Ti in P6/mmm, +1.2% uniaxial strain along [1-100]
functional: PET-MAD-S 1.6 (machine-learned potential)
strain-induced change in total energy: 1.102 meV atom⁻¹
uniaxial tensile stress (negative in compression): 1.700 GPa

Ti2CoAl3 in R-3m, at 8 GPa
functional: DFT (r2SCAN)
length of lattice vector a: 4.979 Å
lattice constant c: 11.63 Å
mass per unit volume: 4.699 g cm⁻³
mean distance to the closest neighbouring atom: 2.542 Å
minimum first-shell distance around Co: 2.414 Å
longest Co bond length in the first coordination shell: 2.414 Å

AgAuSn4Bi6 in P1
functional: r2SCAN+rVV10
formation enthalpy: 0.16 eV/atom

Pt3Ge2 in P-3m1
functional: DFT-PBEsol
remark: doubtful: the cells may differ in a second way, such as a distortion that only some of them made, so their differences needn't come from the stated change
DOS within ~0.2 eV of EF: 0.403 states/eV per atom
direction-averaged Drude plasma frequency: 7.313 eV
unscreened plasma energy in the basal plane: 7.860 eV
unscreened plasma frequency along c: 6.074 eV
bulk resistivity × MFP, directional mean: 8.753 10⁻¹⁶ Ω m²
ρ0λ within the basal plane: 7.624 10⁻¹⁶ Ω m²

Y3PtNi2 in P4/mmm
functional: hybrid DFT (HSE06)
compression modulus: 94 GPa

MgZnPtO4 in Imma
functional: mBEEF
volume: 11.0 Å³ per atom

LaAlIn2O6 in R-3
functional: GW (G0W0 from r2SCAN)
calculated minimum direct energy gap: 4.448 eV

Pt5Al in P4/mmm
functional: PET-OMAD-S (machine-learned potential)
G_Hill: 59.83 GPa
VRH Young's modulus: 165.7 GPa
elastic modulus C11: 350.2 GPa
elastic modulus C12: 159.6 GPa
elastic modulus C13: 211.4 GPa
elastic modulus C33: 293.7 GPa

MoPt in Pmma, +0.5% uniaxial strain along [001]
functional: OFR2
volume: 15.0 Å³ per atom

Cu2ZnGeS3Te in Cm
functional: N12
formation enthalpy: -0.33 eV/atom

MgBePb2P4 in I-4
functional: hybrid DFT (HSE06)
conduction-band effective mass: 0.21 m0

Ti2SnO6 in P-31m
functional: WC
reciprocal of the direction-averaged inverse hole effective mass: 1.234 m0

Ti2W5 in R-3m
functional: PET-MAD-S 1.6 (machine-learned potential)
elastic modulus C44: 83.25 GPa
Poisson's ratio (Hill): 0.312
polycrystalline P-wave velocity: 4.623 km s⁻¹
aggregate shear-wave velocity VS: 2.414 km s⁻¹
Debye temperature from elastic constants: 319.3 K

Au2SiS3 in Cmc21
functional: DFT-PBEsol
formation enthalpy: -0.30 eV/atom

SnSi7 in Pm
functional: GFN1-xTB (tight binding)
volume: 23.0 Å³ per atom

YAgGa2Al in I-4m2
functional: TM
calculated band gap Eg: 0.00 eV

Cd2AsAt in I-42d
functional: r2SCAN-L
reciprocal of the direction-averaged inverse hole effective mass: 0.151 m0

CuRuCo4Ni4 in P2/m
functional: HSEsol
calculated band gap Eg: 0.00 eV

Zr2RuZn in P4/mmm, lattice parameters set to Ti2RuZn values
functional: DFT (r2SCAN)
ρ0λ within the basal plane: 13.88 10⁻¹⁶ Ω m²
ρλ product along [001]: 15.14 10⁻¹⁶ Ω m²

monoclinic CaGe2O5, uniaxial strain ε = -3% along [010]
functional: rigid-ion Morse (force field)
volume: 11.8 Å³ per atom
expt.: unstrained CaGe2O5 (P1): volume 11.28 Å³/atom (diffraction)

HfGaAl in Pmma
functional: DFT (r2SCAN)
volume: 17.2 Å³ per atom

Ag2InGaGeO6 in C2
functional: DFT-PBEsol
remark: doubtful
mean electronic dielectric constant ε∞: 4.557
mean long-wavelength refractive index: 2.135

Ba2SrNSb in P4/mmm
functional: hybrid DFT (HSE06)
calculated band gap Eg: 0.32 eV

B2NP in R3m, +1.5% biaxial strain in the (0001) plane
functional: GFN1-xTB (tight binding)
volume: 9.1 Å³ per atom

Mo2IrSi3 in P4/mmm
functional: rev-vdW-DF2
volume: 13.7 Å³ per atom

Ru5Pt3 in P-6m2
functional: DFT (r2SCAN)
phonon-limited in-plane resistivity ρab at room temperature: 12.54 μΩ·cm
ρc (phonon-limited, 300 K): 36.30 μΩ·cm
dimensionless electron–phonon coupling λel-ph: 0.611
electron mean free path at room temperature: 4.305 nm

RbKPdH2 in I4mm
functional: DFT-PBEsol
Debye temperature from elastic constants: 191.2 K

VZn3 in Cmcm
functional: r2SCAN+D3(BJ)-ATM
volume: 13.8 Å³ per atom
expt.: VZn3 (Pm-3m): volume 14.24 Å³/atom (diffraction)

SrZrAs2O8 in C2/m
functional: r2SCAN+D3(BJ)-ATM
formation enthalpy: -2.40 eV/atom

AlBP2 in P3m1, under 6 GPa pressure
functional: rSCAN
calculated band gap Eg: 0.57 eV

Si3GeN4 in Pm
functional: PET-OMat-S (machine-learned potential)
formation enthalpy: -0.67 eV/atom

AlRuGa in Cmcm
functional: DFT (r2SCAN)
formation enthalpy: -0.56 eV/atom